compound; symmetry; system; method; result; measured
tetragonal ScNbO4; #115; under an applied pressure of 8 GPa; DFT (LDA); calculated band gap Eg 1.72 eV; ScNbO4 (monoclinic wolframite-type, P2/c) at ambient pressure: band gap 4.8 eV (powder, UV-vis diffuse reflectance)
monoclinic YSc2InN4; #8; +1.5% [100] uniaxial strain, lateral dimensions fixed; DFT (PBEsol); calculated min. direct gap 0.652 eV; -
tetragonal LuRbTe2; #140; -; vdW-DF-C09; hole effective mass (harmonic mean over directions) 0.968 m_e; -
orthorhombic TiGeSi; #43; -; DFT (PBE); volume 15.1 Å³/atom; -
trigonal CsSbP2O8; #147; -; MACE-MPA-0 (machine-learned potential); volume 16.3 Å³/atom; volume 15.50 Å³/atom (293 K, diffraction)
hexagonal NiPt; #187; +3.6% [0001] uniaxial strain; DFT (r2SCAN); magnetic moment 0.57 Bohr magnetons per atom; unstrained NiPt (disordered, Fm-3m): saturation moment per atom 0.25 μB (disordered, vibrating sample magnetometer)
hexagonal GaBNAs; #187; in the GaBNP lattice; HSE03; calculated min. direct gap 0.291 eV; -
tetragonal MnCuAl4; #97; -; SevenNet-0 (machine-learned potential); elastic tensor component C44 20.23 GPa; -